Calculated properties

Compound & Space group & System & measured & Method & Result \\
\hline
BaPbSn$_{2}$O$_{6}$ & P4/mmm, tetragonal & - & - & revTPSS & mean electron mass 0.23 m_e \\
InGa$_{2}$Bi$_{3}$ & I$\bar{4}$m2, tetragonal & +2% (001) biaxial strain & - & PBEsol+D3(BJ) & density of states within about 0.2 eV of the Fermi level 0.142 states/eV per atom \\
β-SiC & - & - & volume = 10.35 Å³/atom (diffraction) & AM05 & volume 10.3 Å³/atom \\
Mo2S3Te & - & sheet, +1.5% biaxial strain in its plane & - & PBE & theoretical smallest direct gap 1.337 eV \\
CdZn4S5 & I-4m2 & - & - & PET-OMAD-S (machine-learned potential) & shear modulus (Hill average) 29.16 GPa; Young's modulus (Hill average) 77.11 GPa; elastic constant C11 119.2 GPa; elastic constant C12 35.78 GPa; elastic constant C13 60.56 GPa; elastic constant C33 98.38 GPa \\
CaTaTe$_{3}$ & P6$_{3}$/mmc, hexagonal & - & - & PBE & volume 31.0 Å³/atom \\
Hf$_{5}$Ti$_{3}$N$_{8}$ & C2/m, monoclinic & [010], [001] shear strain component = +1.8% & - & PBEsol & mean distance to the nearest neighbour 2.173 Å; shortest distance from Ti to its first shell of neighbours 2.159 Å; longest distance from Ti to its first shell of neighbours 2.197 Å \\
MgZnS$_{2}$ & P3m1, trigonal & - & - & revPBE & volume 22.8 Å³/atom \\
In$_{2}$Al$_{3}$P$_{2}$As$_{3}$ & R3m, rhombohedral & - & - & r2SCAN & hole mass (harmonic mean over directions) 0.271 m_e \\
CrNb$_{2}$S$_{6}$ & - & ultrathin sheet & - & PBEsol & work function 5.77 eV \\
MoNbS4 & - & sheet & - & PBEsol & density of states within about 0.2 eV of the Fermi level 0.489 states/eV per atom \\
Al$_{3}$GaSb$_{2}$As$_{2}$ & Fmm2, orthorhombic & +1.6% biaxial strain parallel to (001), zero out-of-plane strain & - & LAK & hole mass (harmonic mean over directions) 0.183 m_e \\
Nb$_{2}$WCrN$_{4}$ & Amm2, orthorhombic & +2% biaxial strain parallel to (001), zero out-of-plane strain & - & PBEsol & mean distance to the nearest neighbour 2.168 Å; shortest distance from N to its first shell of neighbours 2.155 Å; longest distance from N to its first shell of neighbours 2.233 Å \\
WMoS$_{4}$ & P$\bar{6}$m2, hexagonal & -1.2% (0001) biaxial strain & unstrained Mo0.5W0.5S2 (alloy, 2H, P63/mmc): smallest direct gap = 1.94 eV (80 K, reflectance spectroscopy) & HSE06@PBE & theoretical smallest direct gap 2.405 eV \\
Fe$_{5}$B$_{2}$Si & I4/mcm, tetragonal & +1.5% [001] uniaxial strain, lateral dimensions fixed & Fe5B2Si (I4/mcm): net moment = 1.13 μB/atom (at 5 K, from the magnetisation in 5 T, on a polycrystal) & PBEsol & net moment 1.11 μB/atom \\
HfS2 & - & sheet, +4% uniaxial strain along a shortest lattice vector, other dimensions held & - & PBEsol & mean distance to the nearest neighbour 2.523 Å; height between the outermost atoms 2.822 Å; shortest distance from Hf to its first shell of neighbours 2.523 Å; longest distance from Hf to its first shell of neighbours 2.552 Å \\